The (001) facet of MgRhIn2 in Cmcm (16.8 Å film) was studied in HSE, where its electron work function equals 3.9 eV.
Within DFT-LDA, the (100) facet of CaTl2Br4 in C2/m (6.1 Å film) is found to have an ionization potential (IP) of 6.6 eV.
Within rVV10, a neutral S monovacancy (V_S) (site 5 of 5) in W3MoS5Te3 in Pm (24-atom cell, from the pure elements) is found to have a formation energy E_f of 3.6 eV.
Within r²SCAN, a neutral Rb-on-Cs antisite in CsRbH2 in P4/mmm (32-atom cell) is found to have an average nearest-neighbor outward relaxation at the defect site of -0.060 Å and a displacement d_max of the most displaced host atom of 0.060 Å.
Ca3ScCu4 in P4/mmm was studied in GGA-PBEsol, where its DOS within ~0.4 eV of EF equals 0.713 states/eV per atom.
Within r²SCAN, tetragonal lead(II) titanate is found to have a G_VRH of 42.02 GPa, an E_VRH of 105.1 GPa, a second-order elastic constant C11 of 238.1 GPa, a second-order elastic constant C12 of 103.8 GPa, a second-order elastic constant C13 of 71.98 GPa and a second-order elastic constant C33 of 41.63 GPa. Experiment gives it a Young's modulus of 81 GPa (298 K), a C11 of 237 GPa (tetragonal), a C12 of 101 GPa (Brillouin scattering), a C13 of 70 GPa (tetragonal) and a C33 of 66 GPa (tetragonal).
Within MS0, Ta substituting for Zr in ZrPd2Cu in Pmmn (1 in 8) (remark: doubtful: it includes the strain energy of another functional's geometry) is found to have a ΔE_sub of 1.1 eV.
Within GGA-PBEsol, a neutral Cu-on-Cr antisite in Cu4CrSe4 in I-42m (36-atom cell) is found to have a DOS within ~0.4 eV of EF of 0.471 states/eV per atom, a spin polarisation in the vicinity of the Fermi level of 53.07 %, a cell spin magnetic moment of 4.254 Bohr magnetons and a maximum local spin moment of 2.068 Bohr magnetons.
A S substitutional on O (S_O) (6-fold site) in BaLaFeNbO6 in I-4 (1 in 24) was studied in r²SCAN, where its unit cell dimension a equals 5.666 Å, its c-axis length equals 8.459 Å, its average nearest-neighbor distance at the 2-coordinate dopant site equals 2.341 Å and its change in average atomic volume equals 3.584 %.
Within r²SCAN, a neutral Cu vacancy (6-fold site) in LaCu5 in F-43m (24-atom cell) is found to have an average nearest-neighbor outward relaxation at the defect site of 0.102 Å and a displacement d_max of the most displaced host atom of 0.236 Å.
Within HSE, the (110) facet of diindium trisulfide in Imm2 (11.2 Å film) is found to have a computed bandgap energy of 2.8 eV. In experiments on bulk In2S3 (I41/amd), the band gap is 2.1 eV.
Within r²SCAN, Zr4NiGa in P4/mcc is found to have a unit cell dimension a of 6.624 Å, a c-axis length of 5.312 Å, a density ρ of 7.029 g/cm³, a nearest-neighbor distance averaged over all atoms of 2.728 Å and a minimum interatomic distance of 2.656 Å.